Calculated properties

tetragonal ordered In0.5Ga0.5N (P-4m2, no. 115) was studied in hybrid DFT (HSE06), where its calculated band gap equals 1.39 eV. In the lab, In0.5Ga0.5N (alloy, wurtzite, P63mc) shows a band gap of 1.75 eV (film, 295 K, optical absorption).
Within SG4, trigonal Nb2SrPb3O9 (P-3m1, no. 164) is found to have a calculated band gap of 2.61 eV.
trigonal Cd2Hg2Ba3As4 (P-3m1, no. 164) was studied in DFT (r2SCAN), where its calculated band gap equals 0.00 eV.
monoclinic AgLi3Ge2O6 (P21, no. 4) was studied in CAM-B3LYP, where its calculated band gap equals 6.10 eV.
Within B3LYP, trigonal PdNiMnO6 (P312, no. 149) is found to have a calculated band gap of 2.73 eV.
cubic ZnNiCoZr (F-43m, no. 216) (+1% uniaxial strain along [111]) was studied in DFT (LDA), where its calculated band gap equals 0.00 eV.
Within LDA+SOC, alpha-ThSi2-type LaGe2 (+1% uniaxial strain along [001]) is found to have a calculated band gap of 0.00 eV. In experiments on unstrained LaGe2 (ThSi2 type (tI12), I41/amd), the band gap is 0 eV (a metal, no gap).
Within DFT-PBEsol, tetragonal ZnCuBa4 (P4/mmm, no. 123) is found to have a calculated band gap of 0.00 eV.
trigonal Zn3MgSe2Te2 (P3m1, no. 156) (-3.6% biaxial strain in the (0001) plane, other dimensions held) was studied in hybrid DFT (HSE06), where its calculated band gap equals 1.71 eV.
Within hybrid DFT (HSE06), tetragonal Hf2SiGeO8 (I-4m2, no. 119) is found to have a calculated band gap of 6.87 eV.
SrPdZn2In (Imm2) was studied in DFT-PBEsol, where its calculated band gap equals 0.00 eV.
Ga5P4Sb (Imm2) was studied in M06-SX, where its calculated band gap equals 1.42 eV.
Within vdW-DF3-opt1, orthorhombic Al4PtCuIr2 (C222, no. 21) is found to have a calculated band gap of 0.00 eV.
Ca4PBr5 (C2/m) was studied in DD-RSH-CAM, where its calculated band gap equals 3.91 eV.
Within hybrid DFT (HSE06), tetragonal ordered MgS0.2Te0.8 (I-4m2, no. 119) is found to have a calculated band gap of 3.04 eV.
monoclinic CoBr3 (C2/m, no. 12) was studied in hybrid DFT (HSE06), where its calculated band gap equals 2.48 eV.
VNiSi (Imma) (on the lattice of NbNiSi) was studied in hybrid DFT (HSE06), where its calculated band gap equals 0.00 eV.
Within HSE12s, tetragonal Al2Ga2InSb5 (I-4m2, no. 119) is found to have a calculated band gap of 1.02 eV.
Within hybrid DFT (HSE06), trigonal RbCs2I3 (P-3m1, no. 164) (on the lattice of Cs2RbBr3) is found to have a calculated band gap of 5.21 eV.
rhombohedral Al2In3NAs4 (R3m, no. 160) (on the lattice of In3Al2NP4) was studied in DFT-PBEsol, where its calculated band gap equals 0.00 eV.
Within HISS, Fe2PtPd (P4/mmm) (+2.4% biaxial strain in the (001) plane) (remark: doubtful: it relaxed to a cell whose proportions differ from the given one's by over 8%) is found to have a calculated band gap of 0.00 eV.
RbRhS2 (R-3m) (on the lattice of KRhS2) was studied in hybrid DFT (HSE06), where its calculated band gap equals 2.15 eV.
Within HSE12s, CoRuAu2 (I-4m2) (on the lattice of RuRhAu2) is found to have a calculated band gap of 0.00 eV.
orthorhombic ordered W0.5Mo0.5O2 (Cmmm, no. 65) was studied in hybrid DFT (HSE06), where its calculated band gap equals 0.00 eV.